When PtTeO4 in I-4 is calculated with DFT (PBEsol), the elastic stiffness coefficient c44 is 15.41 GPa, the Hill-averaged Poisson ratio is 0.312, the longitudinal sound velocity v_l (polycrystalline) is 2.834 km s⁻¹, the polycrystalline shear wave velocity is 1.482 km s⁻¹ and the θ_D from the mean sound velocity is 199.9 K.
We ran B1WC on Ba2ZrSnO6 in P4/mmm and found that its calculated band gap is 3.8 eV. Experiment gives BaZr0.5Sn0.5O3 (alloy, Pm-3m) a band gap of 4.2 eV (UV-vis diffuse reflectance at room temperature).
When Ga6P3SbAs2 in Cm is calculated with DFT (PBEsol), the longitudinal sound velocity v_l (polycrystalline) is 5.172 km s⁻¹, the polycrystalline shear wave velocity is 3.002 km s⁻¹ and the θ_D from the mean sound velocity is 352.9 K.
When Tl2Ga2STe3 in P3m1 is calculated with PBEsol+D3(BJ) (remark: doubtful: it includes the strain energy of another functional's geometry), the formation energy per atom is -0.1 eV/atom.
We ran optB86b-vdW on Hf2SnS2Se4 in P3m1 (-3% isotropic strain within the (0001) plane) and found that its volume per atom is 23 Å^3/atom.
We ran DFT (PBEsol) on RbNaSe in P4/nmm and found that its frequency of the lowest Γ-point optical mode (negative values denote imaginary frequencies) is 60.44 cm⁻¹, its average ε_∞ is 4.004, its isotropically averaged refractive index n(λ → ∞) is 2.001 and its Δn (n_e − n_o) is -0.007.
When Zr2Co2Cu in Immm is calculated with EAM (force field), the shear modulus (VRH average) is 33.26 GPa, the E_VRH is 92.40 GPa, the Hill-averaged Poisson ratio is 0.389, the longitudinal sound velocity v_l (polycrystalline) is 4.816 km s⁻¹, the polycrystalline shear wave velocity is 2.053 km s⁻¹ and the θ_D from the mean sound velocity is 278.2 K.
When Hf2Cr3Pt in R-3m is calculated with DFT (r2SCAN), the density of states N(E) averaged over approximately E_F ± 0.2 eV is 1.115 states/eV per atom.
When Ba2GaNbO6 in Fm-3m (+1.5% isotropic strain within the (111) plane) is calculated with DFT (r2SCAN) (remark: without LO-TO splitting), the highest Γ-point phonon frequency is 744 cm⁻¹.
When Ba3Lu2O6 in I4/mmm is calculated with MACE-MPA-0 (machine-learned potential), the elastic stiffness coefficient c44 is 32.71 GPa, the Hill-averaged Poisson ratio is 0.339, the longitudinal sound velocity v_l (polycrystalline) is 4.259 km s⁻¹, the polycrystalline shear wave velocity is 2.102 km s⁻¹ and the θ_D from the mean sound velocity is 265.9 K.
We ran r²SCAN+D3(BJ) on Bi2S2BrCl in Pmm2 and found that its volume per atom is 29 Å^3/atom.
When CoAg3C6N6 in P-31m is calculated with DFT (LDA) (remark: doubtful: it relaxed to a cell whose proportions differ from the given one's by over 8%), the calculated band gap is 2.8 eV.
When ZnInGaSe3Te in P1 is calculated with SOGGA, the calculated band gap is 1.0 eV.
When Mo3Ru4Al in Cmmm is calculated with AM05 (remark: doubtful: it includes the strain energy of another functional's geometry), the formation energy per atom is -0.1 eV/atom.
We ran rVV10 on NbMoSeTe3 in P3m1 (remark: without LO-TO splitting) and found that its highest Γ-point phonon frequency is 265 cm⁻¹.
We ran hybrid DFT (HSE06) on In2GaAlN4 in Pm and found that its calculated smallest valence-to-conduction band gap at the same k-point is 1.657 eV.
We ran r²SCAN+rVV10 on BP in P-6m2 (-3% [1-100] uniaxial strain, lateral dimensions fixed) and found that its average distance from each atom to its closest neighbor is 1.809 Å, its minimum first-shell distance around P is 1.809 Å and its longest P bond length in the first coordination shell is 1.827 Å.
We ran DFT (r2SCAN) on BeCu2SiS4 in I-42m (+1% isotropic strain within the (100) plane) and found that its volume per atom is 17 Å^3/atom.
When Al4ZrSiO10 in Amm2 is calculated with WC (remark: doubtful: it includes the strain energy of another functional's geometry), the formation energy per atom is -3.0 eV/atom.
When AlBiS2 in P2/c is calculated with DFT (r2SCAN) (remark: doubtful: it includes the strain energy of another functional's geometry), the formation energy per atom is -0.9 eV/atom.
We ran LAK on MgZnAg2 in Fm-3m and found that its density of states N(E) averaged over approximately E_F ± 0.2 eV is 0.259 states/eV per atom and its Fermi velocity averaged over the Fermi surface is 13.84 10⁵ m/s.
When Ti2WSi6 in C222 is calculated with PBEsol+DMFT, the highest long-lived on-site d-electron moment in the paramagnetic (PM) phase is 0.075 Bohr magnetons, the maximum instantaneous local moment of a d shell is 1.638 Bohr magnetons and the quasiparticle mass enhancement factor m*/m_b is 1.068.
When Y2Tl2TeS3 in Cm is calculated with DFT (LDA), the conduction-band effective mass is 1.14 m0.
We ran DFT (PBEsol) on Li3Nb2BiO9 in P-3m1 and found that its formation energy per atom is -2.0 eV/atom.
When SrInO6I in P312 is calculated with PET-MAD-S 1.6 (machine-learned potential) (remark: without LO-TO splitting), the highest Γ-point phonon frequency is 688 cm⁻¹.
When Cs2CaCl2I2 in I4/mmm (uniaxial [100] strain of +1.5%) is calculated with DFT (r2SCAN), the strain energy per atom is 0.889 meV/atom and the uniaxial normal stress (compression negative) is 0.456 GPa.
We ran optB88-vdW on WSeTe in Cm and found that its volume per atom is 24 Å^3/atom.
We ran DFT (r2SCAN) on AlNbO4 in F-43m and found that its volume per atom is 24 Å^3/atom.
When NaPS2 in C2/c (lattice parameters set to NaAsS2 values) is calculated with DFT (PBEsol), the frequency of the lowest Γ-point optical mode (negative values denote imaginary frequencies) is -104.5 cm⁻¹.
We ran MS-B86bl on ScTaN2O in Pmc2_1 and found that its conduction-band effective mass is 0.75 m0.
We ran DFT (LDA) on MgZnCdSeTe2 in C2 (remark: doubtful: it includes the strain energy of another functional's geometry) and found that its mixing energy relative to MgZn2SeTe2 and MgCd2SeTe2 in the Imm2 structure is -0.379 meV/atom.
When GaB3N3P in R3m is calculated with DFT (PBEsol), the formation energy per atom is -0.5 eV/atom.